{"compound": "γ-AlTi", "system": "+1% uniaxial deformation along [100]", "method": "revTPSS", "density of states within about 0.2 eV of the Fermi energy [states/eV per atom]": 0.865, "average Fermi velocity [10⁵ m/s]": 3.808, "strain energy per atom [meV atom⁻¹]": 0.744, "σ (uniaxial, tension positive) [GPa]": 1.755}
{"compound": "ordered In0.2Ga0.8As", "space_group": "I-4, #82", "method": "MACE-MPA-0 (machine-learned potential)", "E_form [eV per atom]": -0.32}
{"compound": "Ga-I", "measured": "a = 4.523, b = 7.661, c = 4.524 Å (diffraction, on the paper's own axes), density 5.904 g/cm³ (near STP)", "method": "DFT (PBEsol)", "a-axis lattice constant [Å]": 4.498, "lattice parameter b [Å]": 7.646, "cell length c [Å]": 4.512, "D_calc [g/cm³]": 5.970, "mean NN distance [Å]": 2.495, "shortest Ga–neighbor distance in the first coordination shell [Å]": 2.495}
{"compound": "rock-salt RbBr", "measured": "volume 40.65 Å³/atom (diffraction)", "method": "DFT (PBE)", "atomic volume [Å³/atom]": 43.3}
{"compound": "ordered SnS0.2Se0.4Te0.4", "space_group": "Imm2, #44", "system": "ε_biax = +3% in the (100) plane, all other strains zero", "method": "DFT (PBEsol)", "calculated band gap [eV]": 0.00}
{"compound": "TaNbC2", "space_group": "Pmma", "method": "DFT (PBEsol)", "E_form [eV per atom]": -0.56}
{"compound": "1T-HfS2", "space_group": "P-3m1, #164", "system": "-1% equibiaxial strain in (0001)", "method": "GLLB-SC", "calculated minimum vertical band gap [eV]": 2.678}
{"compound": "chromite (Cr2FeO4)", "method": "hybrid DFT (HSE06)", "maximum spin magnetic moment on a single atom [μB]": 3.340}